Simulation summary

MnAlSi(001) surface (P4/nmm), 22.8 Å thick film by PBEsol -> mean nearest-neighbour distance 2.441 Å, film thickness (nucleus to nucleus) 20.67 Å, minimum interatomic distance 2.392 Å
ZnBi2F8(010) surface (C2/m), 3.7 Å thick film by WC -> electron affinity (EA) 3.43 eV
YTl2BiS4 (P2/m), Pb on the Bi site (Pb_Bi), 1 of 4 replaced by PET-OMAD-S (machine-learned potential) -> energy of substitution 0.18 eV
Ca4MgNbO6 (C2/m) by PBEsol -> formation energy from the elements -2.64 eV/atom
Cs3PS3 (R3m) by r2SCAN -> volume per atom 34.4 Å³ per atom
RhCo (P4/mmm) by PBEsol -> DOS within ~0.2 eV of EF 1.623 states/eV per atom, average Fermi velocity 3.445 10⁵ m/s, degree of spin polarisation around EF -0.74 %, polycrystalline shear modulus in the Voigt-Reuss-Hill approximation 137.6 GPa, Hill-averaged Young's modulus 344.6 GPa, second-order elastic constant C11 454.9 GPa
Y3PtAuAgIn3 (P3), neutral Ag-on-In antisite (Ag_In), 27 atoms/cell by r2SCAN -> mean outward displacement of first-shell atoms from the defect site 0.009 Å, largest host-atom relaxation distance 0.087 Å
delafossite AgAlO2 (R-3m) by r2SCAN -> lattice parameter a 2.880 Å, unit cell dimension c 18.39 Å, density 6.293 g/cm³, mean nearest-neighbour distance 1.966 Å, minimum interatomic distance 1.917 Å; vs experiment: a = 2.887, c = 18.316 Å (3-layer polytype, powder XRD)
1T-PtSe2, Ge on the Pt site (Ge_Pt), 1 of 9 replaced by HISS -> DOS within ~0.4 eV of EF 0.035 states/eV per atom
Ge4C(110) surface (C2/m), 14.4 Å thick film by HSE06 -> calculated smallest direct gap 0.514 eV
HgSe (P42/mnm), Cu on the Hg site (Cu_Hg), 1 of 16 replaced by r2SCAN -> calculated energy gap between occupied and unoccupied states 0.000 eV
FeIn3 (P42/mnm) by PBEsol -> formation energy from the elements 0.00 eV/atom